Computed values

With HSE06, we obtain for SiN (P63/mmc) a computed direct band gap of 3.87 eV.

Calculations on the (100) face of Mg₂PtGa (Fm3̄m, #225) with r2SCAN yield a specific surface energy of 0.9 J/m².

With r2SCAN, we obtain for PaCoSi (Pnma, #62) a ΔEf of -0.6 eV per atom.

With r2SCAN+rVV10, we obtain for RaHfN₂ (P4/nmm, #129) a B0 of 108 GPa.

Calculations on PtSc6Cl10 (P-1) with r2SCAN+rVV10 yield a computed band gap Eg of 0.7 eV.

With r2SCAN+rVV10, we obtain for BiZn₆IO₈F₈ (P2/m, #10) a ΔEf of -1.8 eV per atom.

With PBEsol, with faces that a learned potential relaxed and DFT didn't, we obtain for Ag₂ZnF₄ (Pbam, #55) a 5 nm particle formation energy from slabs optimized with a machine learning potential rather than DFT of -1.427 eV per atom.

Calculations on La3WO6Cl3 (P63/m) with HSE06 yield a computed band gap Eg of 4.6 eV. When La3WO6Cl3 (P63/m) is measured, the optical gap is 3.84 eV (powder, diffuse reflectance).

Calculations on Tl2SrO2 (R-3m) with HSE06 yield a ΔEf of -1.4 eV per atom.

Calculations on the (0001) face of KW₁₉N₃₀ (P6̄2m, #189) with r2SCAN yield an E_vac − EF of 2.6 eV.

Calculations on the (001) surface of Sr4Sm4Ga3AlO16 (P-1) (against: CdTe) with G0W0 from r2SCAN, with the vacuum from r2SCAN (remark: 4f levels left out) yield an IP (G0W0) of 5.82 eV and an EA (G0W0) of -0.45 eV.

With r2SCAN, we obtain for the (110) face of T1-pentamolybdenum trisilicide a specific surface energy of 2.5 J/m².

With r2SCAN+rVV10, we obtain for PtTcP8F24 (P-43m) a volume of 15 Å³/atom.

Calculations on the (012) face of NiCuSb₂ (Pmma, #51) (spin-unpolarized) with r2SCAN yield a specific surface energy of 0.7 J/m².

With r2SCAN, we obtain for the (001) face of Cu3Ti-type Cu₃Sn a specific surface energy of 0.9 J/m².

Calculations on PbSm₂ZrO₇ (Pmm2, #25) with r2SCAN yield a ΔEf of -3.0 eV per atom.

Calculations on Ni₁₂Cu₂Al₁₃Ge₂ (P3̄m1, #164) with r2SCAN yield a ΔEf of -0.5 eV per atom.

With r2SCAN, we obtain for the (0001) face of YCo (R3̄m, #166) a specific surface energy of 0.7 J/m².

With r2SCAN+rVV10, we obtain for B1 yttrium monotelluride a calculated density of 6.22 g/cm³, an energy above the lowest-energy combination of other phases of 35 meV atom⁻¹, a cohesive energy of the solid of 4.97 eV per atom and a density of states at the Fermi energy of 0.56 per eV per atom.

Calculations on CsY₃Zr₅N₉ (P3m1, #156) with r2SCAN yield a B0 of 173 GPa.

Calculations on PbHfO3 (R3c) with r2SCAN yield a ΔEf of -2.8 eV per atom.

Calculations on o-phosphoric anhydride with r2SCAN yield a computed direct band gap of 6.42 eV.

Calculations on Ta₂Fe₃GaAs (R3m, #160) with HSE06 yield a computed band gap Eg of 1.7 eV.

Calculations on Ga₁₂O₁₇ (P1̄, #2) with r2SCAN yield a B0 of 168 GPa.

With the study of doping limits (r2SCAN, against HSE06's band edges), we obtain for Li₃AgZn₂Ge₂O₈ (P4̄, #81) a p-type pinning energy relative to the VBM of 1.07 eV, an n-type Fermi-level pinning position below the conduction band edge of 1.23 eV and a lesser of the p-type doping limit above EV and the n-type doping limit below EC of 1.07 eV.

With r2SCAN+U, we obtain for TiV₂MoO₁₀ (P2₁, #4) a G of 31 GPa and an E of 75 GPa.

Calculations on Sc2Be3C3 (P63/mcm) with r2SCAN yield a calculated density of 3.03 g/cm³, an energy above the lowest-energy combination of other phases of 248 meV atom⁻¹ and a cohesive energy of the solid of 5.55 eV per atom.

With derived from a search for surface states (r2SCAN), we obtain for gahnite (zinc aluminate) a fraction of the bulk semilocal band gap retained at the surface of 76 %.

Calculations on Sc₂Pd₈Si₃As₂ (Cmce, #64) with r2SCAN yield a calculated density of 8.04 g/cm³, an energy above the lowest-energy combination of other phases of 50 meV atom⁻¹, a cohesive energy of the solid of 4.89 eV per atom and a density of states at the Fermi energy of 0.31 per eV per atom.

With r2SCAN+rVV10, we obtain for Sc₂Te₃ (scandium sesquitelluride) (C2/m, #12) a ΔEf of -1.4 eV per atom.

With r2SCAN, we obtain for KPb₅ScO₁₂ (C2/m, #12) a B0 of 70 GPa.

Calculations on Cd₂Pa₂O₇ (Fd3̄m, #227) with r2SCAN+rVV10 yield a ΔEf of -2.8 eV per atom.